Computed values

compound & symmetry & case & method & remark & result & measured \\
\hline
monoclinic MgGaInSe$_2$Te$_2$ & #5 & - & PBEsol & - & transverse speed of sound in a polycrystal 1.767 km/s; elastic Debye temperature 189.7 K & - \\
orthorhombic Mg$_3$STe$_2$ & #44 & - & PET-MAD-S 1.6 (machine-learned potential) & without LO-TO splitting & highest zone-center phonon frequency 331 cm-1 & - \\
Ba3La4O9 & R3 & - & PBEsol & without LO-TO splitting & highest zone-center phonon frequency 590 cm-1 & - \\
Zr3S2Se4 & P-3m1 & +2% biaxial strain in the (0001) plane & rVV10+SOC & - & energy relative to the unstrained cell 8.029 meV/atom; mean in-plane stress, positive in tension 2.489 GPa & - \\
tetragonal Ba$_2$TlO$_3$Br & #129 & - & r2SCAN & - & mean electron effective mass 0.29 m_e & - \\
trigonal NbMoSeTe$_3$ & #156 & +3% biaxial strain in the (0001) plane, other dimensions held & N12-SX & - & calculated band gap 0.00 eV & - \\
tetragonal K$_2$TeBr$_6$ & #87 & - & r2SCAN & - & calculated band gap 2.39 eV & K2TeBr6 (P21/c): optical gap 2.17 eV (optical) \\
monoclinic Ta$_2$Li & #11 & at 15 GPa & PBEsol & - & volume 15.0 Å³/atom & - \\
BaMg2Cu2 & I4/mmm & -0.75% uniaxial strain along [001] & PBEsol & without LO-TO splitting & highest zone-center phonon frequency 247 cm-1 & - \\
trigonal CsPbBiCl$_6$ & #149 & - & HSE06 & - & calculated smallest direct gap 4.455 eV & - \\
MgCd4SeTe4 & Imm2 & - & HISS & - & volume 33.0 Å³/atom & - \\
monoclinic VW$_2$ & #12 & - & PBEsol & without LO-TO splitting & highest zone-center phonon frequency 295 cm-1 & - \\
Mg4SSe3 & Pm-3m & -0.8% uniaxial strain along [110] & PET-OMAD-S (machine-learned potential) & - & mean lattice thermal conductivity at 300 K 8.200 W/(m K); mean lattice thermal conductivity at 300 K with a single isotope of each element 8.361 W/(m K) & - \\
Al5P2As2Sb & Imm2 & - & PBEsol & - & formation energy -0.40 eV/atom & - \\
hexagonal AgAlO$_2$ & #194 & -1.5% biaxial strain in the (11-20) plane & r2SCAN+D3(BJ) & - & static dielectric constant 10.1 & - \\
trigonal CdSnTeO$_6$ & #149 & - & r2SCAN & - & calculated smallest direct gap 2.599 eV & - \\
Ca4TeSe3 & R-3m & on the lattice of Sr4TeSe3 & PBEsol & - & lowest optical phonon at the zone centre (negative if imaginary) 48.46 cm⁻¹; mean electronic relative permittivity 5.809; long-wavelength refractive index (mean over directions) 2.410; birefringence (extraordinary less ordinary index) -0.009 & - \\
rhombohedral ordered In$_{0.6}$Al$_{0.4}$P$_{0.4}$Sb$_{0.6}$ & #160 & -3% biaxial strain in the (0001) plane & PBEsol0 & - & calculated smallest direct gap 0.972 eV; energy relative to the unstrained cell 21.63 meV/atom; mean in-plane stress, positive in tension -4.276 GPa & - \\
trigonal PdPtSb$_2$ & #164 & - & AM05 & - & formation energy -0.46 eV/atom & - \\
rhombohedral MgSn$_2$ & #155 & - & HSE06 & - & calculated band gap 0.00 eV & - \\
orthorhombic TiRuAl$_4$ & #65 & - & SevenNet-l3i5 (machine-learned potential) & - & bulk modulus 108 GPa & - \\
hexagonal Mg$_3$BN$_3$ & #194 & -1.5% biaxial strain in the (0001) plane & HSE06 & without LO-TO splitting & highest zone-center phonon frequency 1886 cm-1 & - \\
hexagonal MgZnGa & #194 & - & AM05 & - & volume 17.2 Å³/atom & - \\
orthorhombic VMo & #65 & - & LAK & - & formation energy -0.09 eV/atom & - \\